Task: estimate the r²SCAN result for PdPt3Ge4 (Pm).
Answer: mean atomic volume 16.4 Å³/atom

Task: estimate the GGA-PBEsol result for Ba3In2O6 (I4/mmm) (ε_[001] = -1.2%, uniaxial).
Answer: mean atomic volume 17.0 Å³/atom
When unstrained Ba3In2O6 (I4/mmm) is measured, the volume is 17.33 Å³/atom (diffraction).

Q: What does GGA-PBEsol give for YScTa2O8 (P2)?
A: The mean atomic volume is 12.0 Å³/atom.

Q: What does optB88-vdW give for PtAu (Pm-3m)?
A: The mean atomic volume is 16.9 Å³/atom.

Q: What does PET-OMat-S+D3(BJ) (machine-learned potential) give for In2GaN3 (Cmc21)?
A: The mean atomic volume is 14.2 Å³/atom.

Task: estimate the EAM (force field) result for NiAl2 (C2/m) (-0.75% isotropic strain within the (001) plane).
Answer: mean atomic volume 12.9 Å³/atom

Q: What does GGA-PBE give for 19H-silicon carbide (+1.5% isotropic strain within the (0001) plane)?
A: The mean atomic volume is 10.8 Å³/atom.
Measurements on unstrained SiC (P3m1) find a volume of 10.34 Å³/atom (diffraction).

Task: estimate the vdW-DF-cx result for PdAs2 (I4/mmm) (-1.2% biaxial strain in the (001) plane).
Answer: mean atomic volume 17.6 Å³/atom
Experimentally, unstrained PdAs2 (Pa-3) has a volume of 17.87 Å³/atom (diffraction).

Q: What does rev-vdW-DF2 give for Pt3SeS5 (P3m1)?
A: The mean atomic volume is 18.6 Å³/atom.

Task: estimate the PET-MAD-S 1.6 (machine-learned potential) result for NaAsNI (R3m).
Answer: mean atomic volume 19.8 Å³/atom

Task: estimate the LAK result for body-centered cubic lead.
Answer: mean atomic volume 35.2 Å³/atom
When Pb (Fm-3m) is measured, the volume is 30.32 Å³/atom (diffraction).

Q: What does GGA-PBE give for Lu6AuCd (Pm-3) (at 2 gigapascals)?
A: The mean atomic volume is 25.0 Å³/atom.

Q: What does GGA-PBE give for InS (Pnnm)?
A: The mean atomic volume is 26.1 Å³/atom.
As measured, it has a volume of 23.29 Å³/atom (diffraction).

Q: What does GGA-PBEsol give for Pt2Ni2SiGe3 (Pm) (-1.5% isotropic strain within the (001) plane)?
A: The mean atomic volume is 14.2 Å³/atom.

Task: estimate the MACE-MPA-0 (machine-learned potential) result for MnFeCo (I4mm) (ε_[110] = -1%, uniaxial).
Answer: mean atomic volume 11.1 Å³/atom

Task: estimate the GGA-PBEsol result for NaAgCl2 (P4/mmm) (+1.6% isotropic strain within the (110) plane).
Answer: mean atomic volume 21.2 Å³/atom